DFT results

Formula; Space group; Case; Theory; Remark; Result; lab value
Ba3Pd2Ge4; C2/m, #12; -; HSE12s; -; density of states within about 0.2 eV of the Fermi energy 0.446 states/eV per atom; -
GeSi11; Fmm2, #42; neutral Si vacancy (site 5 of 8), 36-atom host supercell; r2SCAN meta-GGA; doubtful: the moment doesn't fit the electron count, so bands are partly filled on this k-mesh; "net spin magnetisation per cell 0.962 μB; largest atomic spin magnetic moment 0.227 μB"; -
MgPbSe2(11-20); R3m, #160; 6.0 Å thin film; HSE06 hybrid DFT; -; calculated minimum direct band gap 2.364 eV; -
Ta5Se8; C2/m, #12; Te incorporated on the Se sublattice (site 1 of 3), 1-in-16 replacement; r2SCAN meta-GGA; -; "a-axis lattice constant 12.18 Å; b-axis length 7.387 Å; cell parameter along the c axis 8.678 Å; mean dopant–neighbour distance over the 4 closest atoms 2.864 Å; change in average atomic volume 1.650 %"; -
Mg2ZnS3; Cc, #9; In incorporated on the Mg sublattice (site 2 of 2), 1-in-12 replacement; HSE06 hybrid DFT; -; "a-axis lattice constant 6.835 Å; b-axis length 11.96 Å; cell parameter along the c axis 6.892 Å; mean dopant–neighbour distance over the 4 closest atoms 2.653 Å; change in average atomic volume 1.579 %"; -
In6Al7(10-11); R-3m, #166; 14.3 Å thin film; HSE06 hybrid DFT; -; calculated energy gap 0.00 eV; -
AlSeAt; C2/m, #12; neutral At vacancy, relative to the pure elements, supercell of 36 atoms; DFT-LDA; doubtful: it includes the strain energy of another functional's geometry; formation enthalpy 2.20 eV; -
MgIr2Sn2; P2/c; Sb substituting for Sn (4-fold site), 1 in 12; DFT (PBEsol); -; density of states within about 0.4 eV of the Fermi energy 0.417 states/eV per atom; -
La3AuAl3Si2; P-62m; (10-10) surface, 12.5 Å film; MACE-MPA-0 (machine-learned potential); -; surface energy 0.91 J m⁻²; -
BiSbSeTe2; Cm, #8; -; DFT-LDA; -; directional harmonic mean hole mass ⟨1/m_h*⟩⁻¹ 0.334 m_0; -
WMo2Co2; I4mm, #107; -; PET-OMat-S (machine-learned potential); -; volume 13.8 A^3/atom; -
Sc3Pt2Ga3(10-10); P-62m, #189; 18.3 Å thin film; optB88-vdW; -; density of states within about 0.2 eV of the Fermi energy 0.593 states/eV per atom; -
Au2SnBi(100); Pmmn, #59; 8.8 Å thin film; HISS+SOC; doubtful: it includes the strain energy of another functional's geometry; surface energy 0.63 J m⁻²; -
LaNiCu2; P-1; (110) surface, 12.1 Å film; DFT (PBEsol); -; surface energy 1.22 J m⁻²; -
AuAl; P4/nmm; (101) surface, 8.8 Å film; LDA (VWN); doubtful: it includes the strain energy of another functional's geometry; surface energy 1.35 J m⁻²; -
Cu3NiAl6; Amm2, #38; -; HISS; -; density of states within about 0.4 eV of the Fermi energy 0.301 states/eV per atom; -
Li4Ge2S3O3; P1, #1; -; HSE06 hybrid DFT; -; calculated energy gap 1.25 eV; -
Rh3Si; I4/mcm; (101) surface, 8.6 Å film; r2SCAN+SOC; -; surface energy 2.07 J m⁻²; -
VNbO4; Cmm2; (100) surface, 6.6 Å film; HSE06 hybrid DFT; doubtful; E_vac − E_CBM 4.61 eV; -
MoSi2; Pnma, #62; -; PBEsol+DMFT; -; "long-time d-shell moment in the paramagnet (maximum over sites) 0.000 μB; max. instantaneous d moment 1.684 μB"; -
Fe4IrAl5(110); P4/mmm, #123; 4.1 Å thin film; HISS; -; calculated energy gap 0.00 eV; -
Rh4Co; I4/m, #87; -; PBEsol+SOC; -; "density of states within about 0.2 eV of the Fermi energy 1.419 states/eV per atom; largest atomic spin magnetic moment 1.649 μB; magnitude of the largest atomic orbital magnetic moment 0.082 μB"; -
Pt2AuCu5; I4/mmm; Pd substituting for Cu (next to 8 Cu and 4 Pt), 1 in 20; DFT (PBEsol); -; energy of substitution -0.10 eV; -
TiCoGe; Pnma; Si substituting for Ge, 1 in 8; r2SCAN meta-GGA; -; energy of substitution -0.61 eV; -
Ba2SnBi2; P4/mbm, #127; -; HSE06 hybrid DFT; doubtful: it includes the strain energy of another functional's geometry; formation energy -0.77 eV per atom; -
CaLa2CSn; P2/m; In substituting for Sn, 1 in 6; r2SCAN+SOC; -; density of states within about 0.4 eV of the Fermi energy 0.449 states/eV per atom; -
ScFe6Ge6; P6/mmm, #191; -; DFT-LDA; not the ground state; "density of states within about 0.4 eV of the Fermi energy 0.756 states/eV per atom; spin polarization near the Fermi level -25.17 %; largest atomic spin magnetic moment 2.121 μB"; ordered moment 1.52 μB (for Fe, 2 K, powder neutron diffraction)
ordered Mg0.25Hg0.25Zn0.5S(11-20); R3m, #160; 9.8 Å thin film; DFT (PBEsol); -; E_vac − E_CBM 4.01 eV; -
CaAg2S2(11-20); P-3m1, #164; 10.3 Å thin film; LDA+SOC; -; calculated minimum direct band gap 0.889 eV; -
ZrP2O6F2; -; neutral P vacancy in a sheet, 33-atom host supercell; r2SCAN meta-GGA; -; E_vac − E_CBM 5.72 eV; -
Ti3Co(100); Imm2, #44; 7.1 Å thin film; HSE06 hybrid DFT; -; density of states within about 0.2 eV of the Fermi energy 0.699 states/eV per atom; -
Ga6PAs5(100); C2, #5; 11.9 Å thin film; PBEsol+D3(BJ); -; E_vac − E_CBM 4.09 eV; -